First-principles data

KHI2 in I4/mcm ((001) biaxial strain, ε∥ = +3%, ε⊥ = 0) was studied in PBEsol, where its total (electronic + ionic) dielectric constant equals 10.5.
Within PBEsol, Cd3Pd3Zn2 in Immm is found to have a density of states within about 0.4 eV of the Fermi energy of 0.272 states/eV per atom, a modulus of rigidity (Hill average) of 42.82 GPa, a Young's modulus (Voigt–Reuss–Hill average) of 115.4 GPa, a maximum phonon frequency at Γ (simulation cell) of 192.2 cm-1, a Poisson's ratio (Voigt–Reuss–Hill average) of 0.347 and a longitudinal wave velocity of the polycrystalline aggregate of 4.219 km/s.
Within LDA, CGeSi4 in Cm is found to have a formation energy of 0.20 eV atom⁻¹.
alpha-ThSi2-type LaGe2 (+0.5% [001] uniaxial strain) was studied in PBEsol, where its lowest q = 0 optical phonon frequency ν_opt (minus sign if imaginary) equals 56.10 cm-1.
Within DD-RSH-CAM, HfSnO4 in Cmmm is found to have a theoretical electronic band gap of 5.33 eV.
Within rev-vdW-DF2, PdNiGe in P4/nmm ((110) biaxial strain, ε∥ = +1.5%, ε⊥ = 0) is found to have a theoretical electronic band gap of 0.00 eV.
Within vdW-DF3-opt1, AuPSeS in P1 is found to have a volume of 22.3 Å³ per atom.
Within BEEF-vdW, Ti3CN2 in Immm is found to have a volume of 9.8 Å³ per atom.
Within WC+SOC, PtAu in P4/nmm (4/4 SL) is found to have a density of states within about 0.4 eV of the Fermi energy of 0.801 states/eV per atom.
Within PBEsol, YScHf in I4mm is found to have a bulk modulus B0 of 60 GPa.
Within optB86b-vdW, LiInSSe in I2_12_12_1 is found to have a theoretical electronic band gap of 1.89 eV.
Within r²SCAN, BaSrW2O8 in I-4 is found to have a mean electronic dielectric constant ε∞ of 3.304, a n∞ (orientational average) of 1.818 and a birefringence (ne − no) of 0.003.
Within r²SCAN, InGaO3 II (applied [0001]–[11-20] shear of +0.75%) is found to have a total (electronic + ionic) dielectric constant of 11.7.
ZrTe2 in R-3m (4.5 GPa) was studied in r²SCAN+D3(BJ), where its density of states within about 0.2 eV of the Fermi energy equals 0.268 states/eV per atom and its Fermi-surface average of vF equals 5.850 10⁵ m/s.
CsRbLiInH6 in P3m1 (+1.6% biaxial strain parallel to (0001)) was studied in r²SCAN, where its total (electronic + ionic) dielectric constant equals 10.4.
Within optPBE-vdW, Ti3Ni2Au3 in P-62m is found to have a density of states within about 0.2 eV of the Fermi energy of 0.866 states/eV per atom.
Within SevenNet-l3i5 (machine-learned potential), Cd2OS in Pnma is found to have a volume of 20.0 Å³ per atom.
beta-Al2TiO5 in Cmcm (+1.5% biaxial strain in the (100) plane) was studied in r²SCAN, where its lattice constant a equals 3.547 Å, its b lattice parameter equals 9.487 Å, its unit cell dimension c equals 9.816 Å, its theoretical density equals 3.656 g/cm³, its avg. NN distance rNN equals 1.853 Å and its shortest O–neighbor distance in the first coordination shell equals 1.840 Å. As measured, Al2TiO5 (orthorhombic pseudobrookite type, Cmcm) has a = 3.593, b = 9.431, c = 9.637 Å (powder, 300 K, Cmcm setting, time-of-flight neutron diffraction, on the paper's own axes). As measured, unstrained Al2TiO5 (Cmcm) has a density of 3.73 g/cm³ (theoretical (X-ray) density).
Within r²SCAN, CsKAg2ZrS4 in P2 (+1.2% biaxial strain in the (010) plane) is found to have a volume of 28.9 Å³ per atom.
Hf2GaC in R-3m was studied in optB86b-vdW, where its density of states within about 0.2 eV of the Fermi energy equals 0.276 states/eV per atom and its Fermi-surface average of vF equals 6.094 10⁵ m/s.
PtSeTe in P-3m1 (-0.75% [1-100] uniaxial strain) was studied in r²SCAN+D3(BJ), where its volume equals 22.5 Å³ per atom.
Within PBEsol, MoAl2 in Cmmm is found to have a longitudinal wave velocity of the polycrystalline aggregate of 6.806 km/s, a S-wave velocity of the polycrystalline material of 3.786 km/s and a Debye characteristic temperature from elastic data of 510.0 K.
Within PET-OMAD-S (machine-learned potential), NbV2Ga3 in C2/m is found to have a bulk modulus B0 of 150 GPa.
NbTi3Sb2P2 in P3m1 (+1.5% uniaxial strain along [0001]) was studied in PBEsol, where its volume equals 17.7 Å³ per atom.
Within r²SCAN, BaZrSe3 in Cmmm is found to have a lowest q = 0 optical phonon frequency ν_opt (minus sign if imaginary) of 10.24 cm-1.
Within MACE-MPA-0 (machine-learned potential), ordered BeSn0.5Si0.5P2 in I-4 is found to have an elastic modulus C44 of 61.63 GPa, a Poisson's ratio (Voigt–Reuss–Hill average) of 0.248, a longitudinal wave velocity of the polycrystalline aggregate of 6.540 km/s, a S-wave velocity of the polycrystalline material of 3.786 km/s and a Debye characteristic temperature from elastic data of 474.4 K.
Within PBEsol, CuAg in P6/mmm is found to have a density of states within about 0.2 eV of the Fermi energy of 0.316 states/eV per atom, a modulus of rigidity (Hill average) of 33.16 GPa, a Young's modulus (Voigt–Reuss–Hill average) of 90.22 GPa, an elastic modulus C11 of 169.8 GPa, an elastic modulus C12 of 98.10 GPa and an elastic modulus C13 of 66.17 GPa.
Within HSE06, Hf2VSSe5 in P3m1 (remark: doubtful) is found to have a theoretical electronic band gap of 0.40 eV.
Sc4SnO8 in C2/m was studied in r²SCAN+D3(BJ), where its mean electronic dielectric constant ε∞ equals 4.019 and its n∞ (orientational average) equals 2.005.
Within r²SCAN, Lu2S2Te in Immm (remark: without LO-TO splitting) is found to have a highest optical phonon frequency at Γ of 323 cm-1.
Within PBEsol, V2IrCu in P4/mmm is found to have a volume of 13.0 Å³ per atom.
Within r²SCAN, CuSi in Immm (2.5 GPa) is found to have a lowest q = 0 optical phonon frequency ν_opt (minus sign if imaginary) of 93.22 cm-1.